First-principles data

| compound | symmetry | case | theory | remark | result | experiment |
|---|---|---|---|---|---|---|
| Na4CaCS | P-6m2 | - | GGA-PBEsol | - | lattice constant a 4.492 Å; lattice constant c 8.615 Å | - |
| InAlPAs | P3m1 | Se substituting for As, under +1% of biaxial strain in the (0001) plane (on the ordered crystal's own axes), 11.1% Se | GGA-PBEsol | - | lattice constant a 4.119 Å; lattice constant c 6.678 Å; mean distance from the doped site to its 4 nearest neighbours 2.633 Å; change in volume per atom 0.357 % | - |
| SnSiO4 | Pmn21 | - | GGA-PBE | - | lattice constant a 2.986 Å; lattice constant b 9.185 Å; lattice constant c 4.474 Å; density 5.706 g/cm³; mean distance to the nearest neighbour 1.874 Å; shortest distance between two atoms 1.785 Å | - |
| CoSi2 | I4/mmm | Al substituting for Si, under -0.8% of biaxial strain in the (001) plane, 1 in 16 | GGA-PBEsol | - | lattice constant a 3.727 Å; lattice constant c 5.409 Å; mean distance from the doped site to its 4 nearest neighbours 2.353 Å; change in volume per atom 0.784 % | - |
| rock-salt SnSe | - | antimony atom occupying a selenium lattice site, 12.5% Sb doping | GGA-PBE | doubtful: the k-mesh, or the interpolation on it, may be too coarse | lattice constant a 6.050 Å; mean distance from the doped site to its 6 nearest neighbours 3.041 Å; change in volume per atom 0.129 % | - |
| Cs5RbCl6 | P-3m1 | - | GGA-PBEsol | - | lattice constant a 4.832 Å; lattice constant c 23.72 Å; density 3.333 g/cm³; mean distance to the nearest neighbour 3.410 Å; shortest distance between two atoms 3.317 Å | - |
| TiSi | Cmmm | tungsten atom occupying a titanium lattice site, 1 out of 16 | r²SCAN | - | lattice constant a 3.595 Å; lattice constant b 4.217 Å; lattice constant c 3.797 Å; mean distance from the doped site to its 12 nearest neighbours 2.735 Å; change in volume per atom 0.034 % | - |
| NbWSe2Te2 | P3m1 | P substituting for Se (next to 3 Nb), 1 in 8 | PBE+D3(BJ) | - | lattice constant a 3.450 Å; lattice constant c 13.18 Å; mean distance from the doped site to its 3 nearest neighbours 2.425 Å; change in volume per atom -0.198 % | - |
| W2Mo2Se3Te5 | Pm | bismuth atom occupying a tellurium lattice site (site 3 of 5), 1 out of 10 | r²SCAN+D3(BJ) | - | lattice constant a 6.153 Å; lattice constant b 3.407 Å; lattice constant c 13.70 Å; mean distance from the doped site to its 3 nearest neighbours 2.843 Å; change in volume per atom -0.442 % | - |
| AlSe | C2/m | - | r²SCAN+D3(BJ) | - | lattice constant a 10.13 Å; lattice constant b 3.752 Å; lattice constant c 5.731 Å; density 3.358 g/cm³; mean distance to the nearest neighbour 2.449 Å; β of the conventional cell 105.8 ° | - |
| Be3ZnTe4 | R3m | aluminum atom occupying a beryllium lattice site (site 1 of 3), 1 out of 12 | GGA-PBEsol | - | lattice constant a 4.084 Å; lattice constant c 39.83 Å; mean distance from the doped site to its 4 nearest neighbours 2.634 Å; change in volume per atom 1.785 % | - |
| MnFe2Co4Ni5 | Pmmm | - | GGA-PBEsol | - | lattice constant a 3.494 Å; lattice constant b 3.496 Å; lattice constant c 10.38 Å | - |
| SnZnSeTe | P3m1 | copper atom occupying a tin lattice site (3-fold site), 1 out of 8 | rev-vdW-DF2 | - | lattice constant a 4.128 Å; lattice constant c 16.27 Å; mean distance from the doped site to its 3 nearest neighbours 2.525 Å; change in volume per atom -0.969 % | - |
| MoN | P63/mmc | tin atom occupying a molybdenum lattice site (site 2 of 2), 1 out of 16 | GGA-PBE | - | lattice constant a 2.869 Å; lattice constant c 11.62 Å; mean distance from the doped site to its 6 nearest neighbours 2.396 Å; change in volume per atom 2.477 % | - |
| GeSb2S4 | R3m | Se substituting for S (site 2 of 4), 1 in 16 | rev-vdW-DF2 | - | lattice constant a 3.876 Å; lattice constant c 37.71 Å; mean distance from the doped site to its 3 nearest neighbours 2.785 Å; change in volume per atom 0.748 % | - |
| SnGeSe4 | P2/m | - | PBE+D3(BJ) | - | lattice constant a 5.930 Å; lattice constant b 3.721 Å; lattice constant c 6.465 Å; density 5.904 g/cm³; mean distance to the nearest neighbour 2.619 Å; β of the conventional cell 90.04 ° | - |
| Bi3SbTe6 | - | sheet | GGA-PBEsol | - | lattice constant a 4.316 Å; lattice constant b 7.488 Å; mean distance to the nearest neighbour 3.043 Å; height between the outermost atoms 7.490 Å; mean distance from Te to its 3 nearest neighbours 3.081 Å | - |
| t-Te | - | - | PBE+D3(BJ) | - | lattice constant a 4.309 Å; lattice constant c 5.957 Å; density 6.637 g/cm³; mean distance to the nearest neighbour 2.926 Å; mean distance from Te to its 2 nearest neighbours 2.926 Å | a = 4.45, c = 5.9 Å (hexagonal), density 6.25 g/cm³ (hexagonal chains, 298 K) |
| ZrO2 | Pca21 | niobium atom occupying a zirconium lattice site, 12.5% Nb doping | GGA-PBEsol | - | lattice constant a 5.241 Å; lattice constant b 5.033 Å; lattice constant c 5.063 Å; mean distance from the doped site to its 7 nearest neighbours 2.108 Å; change in volume per atom -0.928 % | - |
| In4Ga3AlN8 | Cm | - | GGA-PBEsol | - | lattice constant a 12.33 Å; lattice constant b 3.336 Å; lattice constant c 11.62 Å | - |
| InGaTe2 | R-3m | lead atom occupying an indium lattice site, 1 out of 7 | GGA-PBEsol | - | lattice constant a 4.253 Å; lattice constant c 20.64 Å; mean distance from the doped site to its 6 nearest neighbours 3.126 Å; change in volume per atom 1.181 % | - |
| Sc5InN6 | P2/m | sulfur atom occupying a nitrogen lattice site (site 3 of 4), 1 out of 12 | GGA-PBE | - | lattice constant a 5.659 Å; lattice constant b 3.265 Å; lattice constant c 7.973 Å; mean distance from the doped site to its 6 nearest neighbours 2.444 Å; change in volume per atom 4.142 % | - |
| Ca3NSb | Pm-3m | sulfur atom occupying an antimony lattice site, 1 out of 7 | GGA-PBEsol | - | lattice constant a 4.791 Å; mean distance from the doped site to its 12 nearest neighbours 3.394 Å; change in volume per atom -1.199 % | - |
| TiNiGa | P-62m | - | GGA-PBEsol | - | lattice constant a 6.705 Å; lattice constant c 3.105 Å; density 7.263 g/cm³; mean distance to the nearest neighbour 2.474 Å; shortest distance between two atoms 2.399 Å | a = 6.798, c = 3.167 Å (diffraction) |
| Cu | - | - | GGA-PBEsol | - | lattice constant a 3.564 Å; density 9.322 g/cm³; mean distance to the nearest neighbour 2.520 Å; shortest distance between two atoms 2.520 Å | a = 3.61 Å (fcc, 298 K), density 8.92 g/cm³ (annealed) |
| CrNbO4 | I-4m2 | nitrogen atom occupying an oxygen lattice site (next to 1 Cr and 2 Nb), 12.5% N doping | r²SCAN | - | lattice constant a 3.835 Å; lattice constant c 9.700 Å; mean distance from the doped site to its 3 nearest neighbours 1.934 Å; change in volume per atom -0.869 % | - |
| In2AlN3 | Imm2 | - | GGA-PBEsol | - | lattice constant a 3.359 Å; lattice constant b 10.16 Å; lattice constant c 4.787 Å | - |
| Cd5STe4 | Cm | - | GGA-PBEsol | - | lattice constant a 7.794 Å; lattice constant b 4.500 Å; lattice constant c 18.55 Å | - |
| TiCoSi | P-62m | - | GGA-PBE | - | lattice constant a 6.024 Å; lattice constant c 3.713 Å | - |
| wurtzite GaAs | P63mc | C substituting for As, 5.56% C | GGA-PBE | - | lattice constant a 4.019 Å; lattice constant c 6.620 Å; mean distance from the doped site to its 4 nearest neighbours 2.077 Å; change in volume per atom -3.463 % | - |
| CsCl-type ScAl | - | zirconium atom occupying a scandium lattice site, 1 out of 16 | GGA-PBEsol | - | lattice constant a 3.344 Å; mean distance from the doped site to its 8 nearest neighbours 2.906 Å; change in volume per atom -0.005 % | - |
| KLaTa2O6 | Cmmm | fluorine atom occupying an oxygen lattice site (site 1 of 3), 1 out of 18 | GGA-PBEsol | - | lattice constant a 5.694 Å; lattice constant b 5.691 Å; lattice constant c 8.058 Å; mean distance from the doped site to its 2 nearest neighbours 2.116 Å; change in volume per atom 0.901 % | - |